DFT results

When alpha-Si3N4 (biaxial ε_∥ = +1.5%, (0001) plane) is calculated with GFN1-xTB (tight binding), the m_e* is 0.84 m₀. Experiment gives Si3N4 (amorphous) an electron mass of 0.5 m_e (film, approximate value).
When tetragonal PbAl2TiO6 (I-42m, tetragonal) is calculated with DFT-PBEsol, the m_e* is 1.42 m₀.
When a nanosheet of HgBiSeS2 is calculated with HSE06@PBE, the calculated smallest direct gap is 1.592 eV.
We ran DFT-r2SCAN on In3AlP3As (P3m1) (+1.5% uniaxial strain along [0001]) and found that its m_h* (harmonic average over directions) is 0.208 m₀, its strain energy E_s is 2.221 meV atom⁻¹ and its uniaxial stress σ (positive in tension) is 1.923 GPa.
When rhombohedral Pb5Zr3Hf2O15 (R3m, rhombohedral) is calculated with DFT-PBE, the volume is 14.9 Å³/atom.
We ran DFT-PBE on MnFe2Ni2 (P4/mmm) (remark: doubtful) and found that its cell parameter a is 2.499 Å, its unit-cell edge length c is 17.98 Å, its volumetric mass density is 8.399 g cm⁻³, its mean nearest-neighbour (NN) spacing is 2.499 Å, its shortest bond length from Ni to its first coordination sphere is 2.499 Å and its maximum distance from Ni to its first-shell neighbors is 2.528 Å.
When monoclinic B6N5P (Cm, monoclinic) (biaxial ε_∥ = +2%, (010) plane) is calculated with HSE06@PBE, the calculated smallest direct gap is 2.883 eV.
We ran DFT-r2SCAN on a sheet of SnPtS2Se2 (remark: doubtful) and found that its electron affinity χ is 4.62 eV.
We ran PBE+D3(BJ) on Li3LaBi2 (P-3m1) and found that its volume is 23.4 Å³/atom. When it is measured, the volume is 24.06 Å³/atom (200 K, diffraction).
When tetragonal ordered Sc0.5Al0.5N (P4/mmm, tetragonal) is calculated with PET-OMAD-S (machine-learned potential), the volume is 9.9 Å³/atom.
We ran DFT-PBE on tetragonal Zr2GeSiO8 (I-4, tetragonal) (uniaxial strain ∥ [110]: +2.4%, transverse dimensions constant) and found that its strain energy E_s is 6.617 meV atom⁻¹ and its uniaxial stress σ (positive in tension) is 8.810 GPa.
When monoclinic As2S3 (C2/m, monoclinic) is calculated with PBE+D3(BJ), the volumetric mass density is 3.989 g cm⁻³, the mean nearest-neighbour (NN) spacing is 2.382 Å, the cell parameter a is 12.86 Å, the cell length b is 3.576 Å, the unit-cell edge length c is 8.959 Å and the interaxial angle β in the conventional cell is 95.90 degrees. Experimentally, As2S3 (auripigment (orpiment), P21/c) has a density of 3.49 g/cm³.